- monoclinic RuGe₂ in C2/m, -0.5% strain applied along the [100] axis: PET-MAD-S 1.6 (machine-learned potential) mean atomic volume 15.5 Å³ per atom
- trigonal CsGeSbI₆ in P312: DFT (PBEsol) second-order elastic constant C33 10.21 GPa, second-order elastic constant C44 3.94 GPa, ν (Hill average) 0.344, longitudinal sound velocity vl (polycrystalline) 1.872 km s⁻¹, polycrystalline shear wave velocity 0.913 km s⁻¹, Debye temperature from elastic constants 83.78 K
- monoclinic ordered Y₂Al₀.₅Ga₀.₅N₃ in C2/m: r2SCAN meta-GGA (remark: doubtful: the cell and its end members may not have kept one structure) energy of mixing ΔE_mix (reference states: Y₂AlN₃ and Y₂GaN₃, both in space group Immm) -7.691 meV per atom
- monoclinic ordered ZnS₀.₄Se₀.₂Te₀.₄ in Cm, (001) in-plane biaxial strain of +2%: HSE06 hybrid DFT lowest zone-centre optic mode frequency (negative when imaginary) 54.68 1/cm
- cubic InCuNi in F4̄3m: optB88-vdW mean atomic volume 16.6 Å³ per atom
- hexagonal Cd₅Sr in P6/mmm: r2SCAN meta-GGA density of states within about 0.2 eV of the Fermi energy 0.436 states/eV per atom
- rhombohedral LaLiS₂ in R3m: r²SCANh theoretical band gap 3.23 eV
- CaF2-type NiSi₂, +1% strain applied along the [110] axis: GFN1-xTB (tight binding) (remark: without LO-TO splitting) highest-frequency Γ mode without LO–TO splitting 209 1/cm
- rhombohedral ordered Mg₀.₅Zn₀.₅Se in R3m: PET-OMat-S (machine-learned potential) B0 49 GPa
- cubic RuNb₃ in Fm3̄m: RPA@r²SCAN ΔE relative to P4/mmm 16.44 meV per atom
- trigonal ordered Mg₀.₂₅Zn₀.₇₅Se in P3m1: HSE06 hybrid DFT theoretical band gap 2.59 eV
- Ca2AuP in R3m: GW (G₀W₀@r²SCAN) theoretical minimum direct energy gap 1.272 eV
- MgO in P42/mnm: r2SCAN meta-GGA (remark: without LO-TO splitting) highest-frequency Γ mode without LO–TO splitting 626 1/cm [experiment: MgO (rocksalt, Fm-3m): highest zone-centre phonon 401 cm⁻¹ (powder, IR absorption)]
- tetragonal CoSi₂ in I4/mcm: DFT (PBEsol) lowest zone-centre optic mode frequency (negative when imaginary) 175.8 1/cm
- orthorhombic AlGa₂PtLa in Imm2: optB88-vdW (remark: doubtful: it includes the strain energy of another functional's geometry) formation energy per atom -0.86 eV per atom
- hexagonal BN in P6̄m2, -4.5% strain applied along the [11̄00] axis: DFT-LDA (remark: without LO-TO splitting) highest-frequency Γ mode without LO–TO splitting 1517 1/cm [experiment: unstrained BN (hexagonal layered (h-BN), P63/mmc): highest zone-centre phonon 1365 cm⁻¹ (powder, Raman spectroscopy)]
- P2Te2S in R-3m: vdW-DF-cx (remark: doubtful) me* 0.10 mₑ
- monoclinic ordered AlSeCl₀.₅Br₀.₅ in Cm, using the Al₂Te₂ClBr cell parameters: HISS+SOC theoretical minimum direct energy gap 4.297 eV
- monoclinic PdTlRbF₃Br in Pm, (001) in-plane biaxial strain of -2%: DFT (PBEsol) (remark: doubtful) ε(0) 10.1
- cubic ZrLa₃O in Pm3̄m: DFT (PBEsol) (remark: without LO-TO splitting) highest-frequency Γ mode without LO–TO splitting 324 1/cm
- triclinic ZrNa₂Cs₂S₃Se in P1: r2SCAN meta-GGA formation energy per atom -1.57 eV per atom
- orthorhombic PtPdCs₄H₄ in Cmmm: DFT (PBEsol) me* 0.38 mₑ
- monoclinic ordered HgGeP₁.₅Sb₀.₅ in C2: PET-MAD-S 1.6 (machine-learned potential) (remark: without LO-TO splitting) highest-frequency Γ mode without LO–TO splitting 352 1/cm
- monoclinic TlSbF₄ in C2, (001) in-plane biaxial strain of -2%: HISS mean atomic volume 20.6 Å³ per atom [experiment: unstrained TlSbF4 (P21/c): volume 18.04 Å³/atom (diffraction)]
- SnCo3Ge2 in P6/mmm: r2SCAN meta-GGA (remark: without LO-TO splitting) highest-frequency Γ mode without LO–TO splitting 320 1/cm
- rhombohedral AuRbF₆ in R3̄m, using the CsAuF₆ cell parameters: CAM-B3LYP (remark: without LO-TO splitting) highest-frequency Γ mode without LO–TO splitting 642 1/cm
- orthorhombic PdTe₂ in Pnnm, using the NiTe₂ cell parameters: HSE06 hybrid DFT theoretical band gap 0.00 eV [experiment: unstrained PdTe2 (P-3m1): band gap 0 eV (a metal, no gap)]
- Cs3K2AuSb2 in R-3m, -1.2% biaxial strain in the (0001) plane: r2SCAN meta-GGA theoretical minimum direct energy gap 1.732 eV
- hexagonal PdLaSi in P6̄m2, +1.2% strain applied along the [11̄00] axis: DFT (PBEsol) (remark: without LO-TO splitting) highest-frequency Γ mode without LO–TO splitting 304 1/cm
- tetragonal SrB₂C₂ in I4/mcm: HSE06 hybrid DFT theoretical minimum direct energy gap 1.406 eV
- zinc-blende CdSe: WC mean atomic volume 28.4 Å³ per atom [experiment: CdSe (P63mc): volume 28.05 Å³/atom (diffraction)]
- hexagonal SnRu in P6₃/mmc: HISS density of states within about 0.2 eV of the Fermi energy 0.391 states/eV per atom, mean Fermi velocity ⟨vF⟩ 7.696 10⁵ m/s